DFT results

With PBEsol, we obtain for neutral v_O (next to 2 Ge and 1 Sn) in orthorhombic ordered Sn0.25Ge0.5Si0.25O2 in Cmm2 (cell size N_atoms = 24) a theoretical width of the largest electronic gap close to E_F of 1.582 eV and a theoretical HOMO-LUMO energy gap ΔE_HL of 1.582 eV.
With LDA, we obtain for neutral v_Ti in orthorhombic BaTiO3 in Amm2 (+2.4% biaxial strain in the (001) plane, 30-atom supercell) a net spin magnetic moment per cell of 3.968 Bohr magnetons and a largest single-site spin moment (m_max) of 0.338 Bohr magnetons.
In experiments on AgSbO3 (Fd-3m), the band gap is 2.3 eV (powder, spectroscopic ellipsometry). Calculations on cubic pyrochlore AgSbO3 with PBEsol yield a theoretical width of the largest electronic gap close to E_F of 0.313 eV and a theoretical HOMO-LUMO energy gap ΔE_HL of 0.313 eV.
Calculations on the (10-10) surface of RhB in P63/mmc (8.7 Å film) with MACE-MPA-0 (machine-learned potential) yield a surface energy per unit area of 2.6 J/m².
Experiment gives Si (crystalline silicon, Fd-3m) a smallest direct gap of 3.35 eV (E0' transition). Calculations on monoclinic Si in C2/m with HSE06@PBE yield a theoretical direct gap E_g,dir of 1.100 eV.
Calculations on neutral v_Si (site 2 of 2) in monoclinic ordered Pt2Ge0.25Si0.75 in C2/m (pure-element reservoirs, 24-atom supercell) with PBEsol yield a defect formation energy of 3.2 eV.
Calculations on Bi_Hf in trigonal HfTaTe4 in P-3m1 (site fraction 1/4) with rev-vdW-DF2 yield a DOS near E_F (about ±0.4 eV) of 0.486 states/eV per atom.
Calculations on cubic ordered AlAs0.75P0.25 in P-43m with r²SCAN+D3(BJ) (remark: doubtful: it includes the strain energy of another functional's geometry) yield a ΔH_f of -0.6 eV/atom.
With LDA, we obtain for HfS2 in P63mc a ΔH_f of -1.7 eV/atom.
Calculations on tetragonal ordered Sr0.5Ca0.5WO4 in I-4 with r2SCAN yield a theoretical energy band gap of 4.7 eV.
Calculations on Co_Cr in rhombohedral CrCl3 in R-3 (site fraction 1/8) with r²SCAN+rVV10 yield a net spin magnetic moment per cell of 1 Bohr magnetons and a largest single-site spin moment (m_max) of 2.855 Bohr magnetons.
Calculations on monoclinic Ta2NbGe3Si3 (001) in C2 (film thickness 6.7 Å) with PBE yield a work function of 4.3 eV.